Calculated properties

Within LDA, CuPd5P2As2 [#42] is found to have a density of states within about 0.4 eV of the Fermi level of 0.614 states/eV per atom.

Within PBEsol, LaH2F [#191] is found to have a lattice constant a of 4.138 Å and a lattice constant c of 4.610 Å.

Na2Ag4NbBiTe8 [#38] was studied in PET-OMAD-S (machine-learned potential), where its formation energy equals -0.12 eV/atom.

Ba2ZrTiO6 [#123] was studied in r²SCAN+D3(BJ)-ATM, where its energy of mixing from BaTiO3 and BaZrO3 in the Pm-3m structure equals 8.755 meV/atom.

SnGe3Te4 [#160] was studied in PET-OMAD-S (machine-learned potential), where its volume equals 27.6 Å³/atom.

Within PBEsol, the (0001) face of Zr3C2 [#167] (10.7 Å thick film) is found to have a theoretical band gap of 0.00 eV.

Within r²SCAN+rVV10, a freestanding sheet of Al2TeSe [#160] (3-layer slab) (remark: doubtful) is found to have an ionization potential of 5.13 eV.

WMoIrCo4Cu [#6] was studied in PET-OMat-S (machine-learned potential), where its shear modulus (Hill average) equals 112.3 GPa, its Young's modulus (Hill average) equals 291.8 GPa, its highest zone-centre vibration of the computed cell equals 264.9 cm⁻¹, its energy of mixing from WMoIrCo5 and WMoIrCu5 in the Amm2 structure equals 31.36 meV/atom, its Poisson's ratio (Hill average) equals 0.299 and its longitudinal speed of sound in a polycrystal equals 5.507 km/s.

A freestanding sheet of platinum disulfide [#164] (1 ML) was studied in HSEsol, where its ionization potential equals 7.13 eV.

Within PBEsol, a neutral platinum-site vacancy (5-fold site) in MoPt2Si3 [#26] (24-atom supercell, referenced to the pure elements) is found to have a formation energy of 2.59 eV.

A (100) surface slab of aluminum antimonide (ca. 14 Å thick) was studied in r²SCAN+rVV10, where its theoretical band gap equals 0.00 eV.

In4GaP2Sb3 [#8] was studied in PBEsol, where its energy of mixing from In5P2Sb3 and Ga5P2Sb3 in the Imm2 structure equals 18.40 meV/atom.

Within HSE06, yttrium orthoaluminate [#167] is found to have a theoretical widest gap near the Fermi level of 6.764 eV and a theoretical gap between filled and empty levels of 6.764 eV.

The (11-20) face of HfTiN2 [#187] (4.5 Å thick film) was studied in SevenNet-0 (machine-learned potential), where its surface energy equals 2.26 J/m2.

Within r²SCAN+D3(BJ), neutral tellurium on the gallium site (site 4 of 4) in Ga4TeSeS2 [#156] (32-atom supercell) (remark: doubtful) is found to have a net spin moment of the cell of 0.998 μB.

Within PET-OMat-S (machine-learned potential), bismuth incorporated on the titanium sublattice in HfZr2TiO8 [#6] (1 in every 4 substituted) is found to have a substitution energy of 5.95 eV.

A (001) surface slab of WGeSi (~12 Å thick ({101} of the parent tetragonal lattice)) was studied in PBE, where its density of states within about 0.2 eV of the Fermi level equals 0.419 states/eV per atom.

Neutral lithium in an interstitial position in GaAl3O6 [#146] (40-atom supercell) was studied in r2SCAN, where its theoretical widest gap near the Fermi level equals 5.149 eV and its theoretical gap between filled and empty levels equals 0.000 eV. Measurements on GaAl3O6 (alloy, R-3c) find a band gap of 7.88 eV (film, XPS energy-loss onset).

Within r2SCAN, a neutral cadmium-site vacancy (site 1 of 3) in Cd5ZnO6 [#164] (36-atom supercell, referenced to the pure elements) is found to have a formation energy of 4.63 eV.

The (100) face of Cd4ZnS2Se3 [#44] (6.2 Å thick film) was studied in optB88-vdW, where its electron affinity equals 4.12 eV.

yttrium tantalate [#4] was studied in HSE06@PBE, where its theoretical smallest direct gap equals 5.282 eV. In the lab, YTaO4 (C2/c) shows a band gap of 5.0 eV (transmittance).

Within r2SCAN, a neutral Si-on-Sn antisite in SnSi4C5 [P3m1] (40-atom cell, from the pure elements) is found to have a formation energy of -3.26 eV.

Within LDA, a neutral tin-site vacancy (site 1 of 4) in Sn4SiGe3 [#6] (32-atom supercell) is found to have a density of states within about 0.4 eV of the Fermi level of 0.287 states/eV per atom.

A neutral P vacancy (next to 3 Be and 1 Ge) in BeGeAsP [Pm] (32-atom cell, from the pure elements) was studied in WC (remark: doubtful: it includes the strain energy of another functional's geometry), where its formation energy equals 2.15 eV.

Within PET-MAD-S 1.6+D3(BJ) (machine-learned potential), a freestanding sheet of CaCdI4 [#10] (1 ML) is found to have a formation energy of -1.47 eV/atom.

Within PBEsol, the (100) face of NiCu5 [#12] (12.2 Å thick film) is found to have a work function of 4.98 eV.

The (11-20) face of tungsten phosphide [#187] (11.2 Å thick film) was studied in rVV10 (remark: doubtful: it includes the strain energy of another functional's geometry), where its surface energy equals 2.42 J/m2.

Within PBE, the (001) face of NiSeS [#14] (8.6 Å thick film) is found to have a density of states within about 0.2 eV of the Fermi level of 0.678 states/eV per atom.

manganese sulfate [#63] was studied in PBE, where its formation energy equals -1.43 eV/atom. Experimentally, it has a formation enthalpy of -254.6 kcal/mol, or -1.8401 eV/atom (298 K, evaluated from literature data).

Within PBEsol, the (001) face of FeB-type hafnium monosilicide (5.2 Å thick film) is found to have a theoretical band gap of 0.00 eV.

NiPtCd2Al8 [P2/m] was studied in LDA, where its density of states within about 0.4 eV of the Fermi level equals 0.314 states/eV per atom.

In3PSb2 [#156] was studied in PBE+D3(BJ) (remark: doubtful), where its density of states within about 0.4 eV of the Fermi level equals 0.065 states/eV per atom.